Computed values

| formula | space group | case | theory | result | lab value |
|---|---|---|---|---|---|
| Hg4SSe2Te | Pm | - | Stillinger-Weber (force field) | lowest q = 0 optical phonon frequency ν_opt (minus sign if imaginary) 43.11 cm^-1 | - |
| hexagonal AlN | P6_3/mmc | at 3 gigapascals | r²SCAN+rVV10 | atomic volume 13.9 Å^3/atom | AlN (P63mc) at ambient pressure: volume = 10.43 Å³/atom (diffraction) |